{"formula": "Pd₂CuAg intermetallic", "sg": "C2/m", "xc": "PBE", "transverse sound velocity vt of the polycrystalline aggregate [km/s]": 2.115, "Debye temperature (elastic) [K]": 286.3}
{"formula": "In₅ScN₆ (indium scandium nitride)", "sg": "P31m", "xc": "r²SCAN", "mass per unit volume [g cm⁻³]": 6.300, "average nearest-neighbor distance [Å]": 2.139, "lattice parameter a [Å]": 6.139, "lattice parameter c [Å]": 5.679, "mean Sc-site bond distance (CN = 4) [Å]": 2.107}
{"formula": "GaAl6N7", "sg": "R3m", "case": "+3% biaxial strain in the (0001) plane, other dimensions held", "xc": "r2SCAN+D3(BJ)", "direction-averaged hole mass mh (harmonic mean) [m_0]": 0.765}
{"formula": "YGaAlN3", "sg": "P3m1", "case": "on the lattice of YScAlN3", "xc": "PBE0", "computed Eg (direct) [eV]": 3.435}
{"formula": "thallium indium disulfide-II", "xc": "PBEsol", "V/N [Å^3/atom]": 23.3, "measured": "volume 23.39 Å³/atom (diffraction)"}
{"formula": "S₄Se₃Zn₇", "sg": "R3m", "case": "R3m order with 29% unlike pairs", "xc": "PBEsol", "V/N [Å^3/atom]": 20.6}
{"formula": "CCrHf₂N₂", "sg": "I4/mmm", "xc": "PBEsol", "remark": "not the ground state", "direction-averaged ρλ [10⁻¹⁶ Ω m²]": 11.79, "(ρλ)_ab [10⁻¹⁶ Ω m²]": 9.469, "ρλ product along [001] [10⁻¹⁶ Ω m²]": 23.07}
{"formula": "BiInSe₃ (bismuth indium selenide)", "case": "free-standing 2D crystal, +0.8% biaxial strain in its plane", "xc": "PBE", "E_strain [meV per atom]": 0.994, "average in-plane stress (tensile positive) [N/m]": 0.676}
{"formula": "O₂SSeSr₂", "sg": "Cc", "case": "+3% biaxial strain in the (001) plane, other dimensions held", "xc": "PBE+D4", "E_strain [meV per atom]": 14.81, "average of the two in-plane principal stresses (tension taken as positive) [GPa]": 3.368}
{"formula": "GdRu₂Ge₂ (gadolinium ruthenium germanide)", "sg": "I4/mmm", "case": "on the lattice of GdFe2Ge2", "xc": "r²SCAN", "remark": "doubtful", "net magnetic moment μ [μ_B/atom]": 1.45, "measured": "unstrained GdRu2Ge2 (I4/mmm): saturation moment per atom 1.4 μB (in a saturating field, 2 K, vibrating-sample magnetometry)"}
{"formula": "ordered CoGa₀.₅Al₀.₅", "sg": "P4/mmm", "xc": "PBEsol", "V/N [Å^3/atom]": 11.5}
{"formula": "ordered Sn₀.₂₅Ge₀.₁₂₅Si₀.₆₂₅", "sg": "Cmm2", "xc": "PET-OMAD-S (machine-learned potential)", "remark": "without LO-TO splitting", "highest Γ-point phonon frequency [cm⁻¹]": 451}
{"formula": "Mo₃ReS₅Se₃", "sg": "P3m1", "case": "+1.6% biaxial strain in the (0001) plane", "xc": "PBE+D3(BJ)", "lattice parameter a [Å]": 3.263, "lattice parameter c [Å]": 24.24, "mass per unit volume [g cm⁻³]": 6.472, "average nearest-neighbor distance [Å]": 2.439, "shortest S–X distance (X in the first shell) [Å]": 2.391, "first-shell S bond distance (max.) [Å]": 2.416}
{"formula": "C₂NbSi", "sg": "P3m1", "case": "-1.2% uniaxial strain along [0001]", "xc": "r²SCAN", "average lateral strain [%]": 0.302}
{"formula": "Ge₃SeTe₂", "sg": "C2/m", "xc": "r²SCAN", "computed Eg (direct) [eV]": 0.240}
{"formula": "NaSb₂Se₄Tl", "sg": "C2/m", "case": "+2% uniaxial strain along [001]", "xc": "PBEsol", "E_strain [meV per atom]": 1.491, "uniaxial stress (tension positive) [GPa]": 0.925}